Simulation summary

According to vdW-DF-C09, Pt3Ni3As2 (P-4m2) has a calculated energy band gap of 0.0 eV.
At the TPSS level, Ba2BiTaO6 (C2/m) shows a calculated energy band gap of 2.6 eV. As measured, Ba2BiTaO6 (R-3) has a band gap of 3.2 eV (film, 40 nm, optical absorption).
At the GGA-PBE level, GaAlN2 (P3m1) (+1.5% uniaxial strain along [1-100], other dimensions held) shows a calculated energy band gap of 2.8 eV.
At the PBE0+D3(BJ) level, Sc2GeHfO6 (R-3) (at 3 GPa) shows a calculated energy band gap of 4.5 eV.
According to GGA-PBE, InAlAsSb (R3m) (-1.2% biaxial strain in the (0001) plane) has a calculated energy band gap of 0.0 eV.
At the WC level, Ge5SiN8 (I-4) (+2% biaxial strain in the (001) plane) shows a calculated energy band gap of 2.0 eV.
According to HSE06@PBE, Ge3Si5 (Amm2) (+2% biaxial strain in the (100) plane) has a calculated energy band gap of 0.8 eV.
According to r2SCAN meta-GGA, a freestanding sheet of SnS2 (+3% biaxial strain in its plane) has a calculated energy band gap of 2.0 eV.
According to HSE06@PBE, InAlO3 (R3m) (-2% biaxial strain in the (11-20) plane) has a calculated energy band gap of 3.9 eV.
According to DFT-LDA, Nb4N5 (I4/m) (-1.5% biaxial strain in the (100) plane) has a calculated energy band gap of 0.0 eV.
At the PBE0@PBE level, cubic perovskite RbNbO3 (on the lattice of KNbO3) shows a calculated energy band gap of 4.1 eV.
At the HSE06@PBE level, B1 ZnO shows a calculated energy band gap of 2.7 eV. When ZnO (P63mc) is measured, the band gap is 3.2 eV (bulk).